Fe2CoNi (space group Pmmm), (110) surface, 7.9 Å film
functional: DFT-LDA
E_vac − E_F: 5.43 eV

(110)-oriented half-Heusler yttrium platinum bismuthide surface, 9.5 Å thick film
functional: r2SCAN meta-GGA
E_vac − E_F: 3.60 eV

Ti2CO (space group R-3m), (10-10) surface, 3.5 Å film
functional: GGA-PBEsol
E_vac − E_F: 3.13 eV

TaWSe4 (space group C2/m), sheet, 2 layers
functional: PBE+D3(BJ)
E_vac − E_F: 5.33 eV

(0001)-oriented α-titanium surface (space group P63/mmc, no. 194), 9.2 Å thick film
functional: GGA-PBEsol
E_vac − E_F: 4.55 eV
measured: work function 4.45 eV (hcp, (0001) face)

ordered Hf0.5Zr0.5Si, (100)-oriented slab, about 11 Å thick, orientation given in the ordered crystal's axes, with scandium in place of the outermost zirconium
functional: GGA-PBEsol
E_vac − E_F: 3.61 eV

SnCu, (10-10)-oriented slab, thickness ≈ 11 Å, Bi substituted for the outermost Sn
functional: RPBE
E_vac − E_F: 3.85 eV

platinum digermanide, (010)-oriented slab, thickness ≈ 12 Å, Ti substituted for the outermost Ge
functional: GGA-PBEsol
E_vac − E_F: 3.39 eV

copper(II) oxide, (101)-oriented slab, thickness ≈ 8 Å, S substituted for the outermost O
functional: DFT-LDA
E_vac − E_F: 5.46 eV

(001)-oriented pyrite-type silicon diphosphide surface, 5.7 Å thick film
functional: GGA-PBEsol
E_vac − E_F: 4.81 eV

(111)-oriented L12 Fe3Pt surface (space group Pm-3m, no. 221), 8.5 Å thick film
functional: revPBE
E_vac − E_F: 4.59 eV

(11-20)-oriented ScNb surface (space group P-6m2, no. 187), 9.2 Å thick film
functional: PBEsol+SOC
E_vac − E_F: 3.15 eV

(11-20)-oriented CdNiSe2 surface (space group R3m, no. 160), 4.1 Å thick film
functional: GGA-PBEsol
E_vac − E_F: 5.20 eV

WMo2Si6 (space group Immm), (001) surface, 4.8 Å film
functional: GGA-PBEsol
E_vac − E_F: 4.82 eV

(110)-oriented LaPt2Si2 surface (space group P4/nmm, no. 129), 6.4 Å thick film
functional: GGA-PBEsol
E_vac − E_F: 4.00 eV

Ni (space group Fm-3m), (311) surface, 9.4 Å film
functional: r2SCAN meta-GGA
E_vac − E_F: 4.53 eV
measured: Ni (Fm-3m): work function 5.35 eV

rhombohedral Bi (space group R-3m), (10-11) surface, 7.6 Å film
functional: GGA-PBE
remark: doubtful
E_vac − E_F: 4.27 eV
measured: Bi (A7, R-3m): work function 4.36 eV (photoelectric)

hcp In (space group P63/mmc), (0001) surface, 7.9 Å film
functional: DFT-LDA
E_vac − E_F: 4.29 eV
measured: In (I4/mmm): work function 4.12 eV

(100)-oriented ordered PdGe0.5Si0.5 surface (space group Pmn21, no. 31), 3.5 Å thick film
functional: GGA-PBEsol
E_vac − E_F: 4.75 eV

(010)-oriented NiAgCu4 surface (space group Cm, no. 8), 5.5 Å thick film
functional: GGA-PBE
E_vac − E_F: 4.61 eV

(010)-oriented PdAuSn8 surface (space group C222, no. 21), 17.3 Å thick film
functional: r2SCAN meta-GGA
E_vac − E_F: 4.09 eV

MoGeSi (space group I4mm), (110) surface, 6.9 Å film
functional: revPBE
E_vac − E_F: 4.18 eV

MnFeTe2 (space group P-3m1), (11-20) surface, 8.3 Å film
functional: RPBE
E_vac − E_F: 4.57 eV

(11-20)-oriented ordered Hf0.5Zr0.5N surface (space group P-6m2, no. 187), 4.7 Å thick film
functional: GGA-PBEsol
E_vac − E_F: 3.75 eV

(110)-oriented BaMg2Tl surface (space group Fm-3m, no. 225), 10.8 Å thick film
functional: GGA-PBEsol
E_vac − E_F: 2.41 eV

iron platinum, (110)-oriented slab, film thickness ~11 Å, {100}-oriented with respect to the parent cubic axes
functional: GGA-PBE
E_vac − E_F: 4.74 eV

titanium monosilicide, (100)-oriented slab, thickness ≈ 11 Å, Zr substituted for the outermost Ti
functional: GGA-PBE
E_vac − E_F: 3.54 eV

(11-20)-oriented ordered Hf0.5Zr0.5Se2 surface (space group R-3m, no. 166), 7.4 Å thick film
functional: GGA-PBEsol
E_vac − E_F: 4.85 eV

GeBiSbTe4, Bi(Te)[0] (next to 3 Bi) in a sheet, periodic cell with 28 atoms
functional: GGA-PBEsol
remark: doubtful
E_vac − E_F: 5.11 eV

(010)-oriented WMn surface (space group Cmmm, no. 65), 10.7 Å thick film
functional: GGA-PBEsol
E_vac − E_F: 4.85 eV

(10-10)-oriented YRe2 surface (space group P63/mmc, no. 194), 14.1 Å thick film
functional: GGA-PBE
E_vac − E_F: 3.17 eV

(010)-oriented NbW surface (space group Cmmm, no. 65), 9.0 Å thick film
functional: r2SCAN+SOC
E_vac − E_F: 4.68 eV